Nb4SiCN2 [C2/m], +3% biaxial strain in the (001) plane
functional: GGA-PBE
volume: 14.2 Å³ per atom

joegoldsteinite (manganese thiochromite)
functional: GGA-PBE
remark: not the ground state
volume: 18.5 Å³ per atom
expt.: volume 18.45 Å³/atom (diffraction)

Ca3Hf3Al2C2 [P-4m2], +1% uniaxial strain along [110]
functional: RPBE
volume: 21.3 Å³ per atom

ZrTiSi4 [Amm2]
functional: SevenNet-0 (machine-learned potential)
volume: 15.7 Å³ per atom

NaAgClBr [R3m], +3% biaxial strain in the (0001) plane
functional: r²SCAN
volume: 24.1 Å³ per atom

Ga3AlN4 [Cm], +2.4% uniaxial strain along [001]
functional: PET-OMAD-S (machine-learned potential)
volume: 11.3 Å³ per atom

Cu2InGaO4 [C2/m], at 5 GPa
functional: GGA-PBEsol
volume: 11.9 Å³ per atom

SnSi3 [P-4m2]
functional: vdW-DF-cx
volume: 23.9 Å³ per atom

thortveitite-type indium disilicate
functional: GGA-PBE
volume: 12.4 Å³ per atom
expt.: volume 11.89 Å³/atom (300 K, diffraction)

C40 tungsten disilicide, +2% biaxial strain in the (11-20) plane
functional: GGA-PBEsol
volume: 13.7 Å³ per atom
expt.: unstrained WSi2 (I4/mmm): volume 13.48 Å³/atom (diffraction)

YPt2InP [P4/nmm]
functional: PET-MAD-S 1.6 (machine-learned potential)
volume: 19.5 Å³ per atom

Ag2MgHgAs2S6 [P1]
functional: DFT-LDA
volume: 19.9 Å³ per atom

MoP [P63/mmc]
functional: MACE-MPA-0 (machine-learned potential)
volume: 14.2 Å³ per atom
expt.: MoP (P-6m2): volume 14.35 Å³/atom (diffraction)

zirconia [C2/m]
functional: r²SCAN
volume: 14.9 Å³ per atom
expt.: ZrO2 (P21/c): volume 11.73 Å³/atom (298 K, diffraction)

TlSbGe2N4 [I-4]
functional: PET-MAD-S 1.6 (machine-learned potential)
volume: 14.7 Å³ per atom

VW2NbS8 [Pmm2], -0.75% biaxial strain in the (010) plane
functional: PBE+D3(BJ)
volume: 17.2 Å³ per atom

NiO [Fm-3m], at 5 GPa
functional: GGA-PBE
remark: doubtful
volume: 8.8 Å³ per atom
expt.: NiO (Fm-3m) at ambient pressure: volume 9.12 Å³/atom (diffraction)

sodium alanate [P4_2/nmc]
functional: AM05
volume: 14.0 Å³ per atom
expt.: NaAlH4 (I41/a): volume 11.92 Å³/atom (diffraction)

fluorite hafnium dihydride
functional: rSCAN
volume: 8.7 Å³ per atom
expt.: HfH2 (I4/mmm): volume 8.79 Å³/atom (diffraction)

rock-salt VH [Fm-3m]
functional: GGA-PBE
volume: 7.7 Å³ per atom

Hf2ZrTiN4 [P2/m], -1% biaxial strain in the (001) plane
functional: GGA-PBEsol
volume: 10.9 Å³ per atom

Sn2GePb2 [Imm2]
functional: DFT-LDA
volume: 34.1 Å³ per atom

W2SSe3 [P3m1]
functional: GFN1-xTB (tight binding)
volume: 18.3 Å³ per atom

NbWAl6 [P4/mmm], at 16 GPa
functional: GGA-PBEsol
volume: 13.9 Å³ per atom

ZrMoC2 [R-3m], -3.6% uniaxial strain along [0001]
functional: GGA-PBE
volume: 11.3 Å³ per atom

Pb7S4Se3 [R3m]
functional: GGA-PBE
volume: 28.3 Å³ per atom

Sn4S5Se3 [Cm], Cm order with 54% unlike pairs
functional: PBE+D3(BJ)
volume: 23.7 Å³ per atom

SrCd2PAs [P4mm]
functional: PET-OMAD-S (machine-learned potential)
volume: 27.1 Å³ per atom

PdCoOS [R3m], +2.4% uniaxial strain along [0001]
functional: PET-OMat-S (machine-learned potential)
volume: 13.4 Å³ per atom

In3Cu5O4 [Cm], -1% biaxial strain in the (010) plane
functional: GGA-PBEsol
volume: 15.5 Å³ per atom

cubic boron phosphide
functional: GGA-PBE
volume: 11.7 Å³ per atom
expt.: volume 11.68 Å³/atom (diffraction)

Ag2BiSn [P-6m2]
functional: DFT-LDA
volume: 22.0 Å³ per atom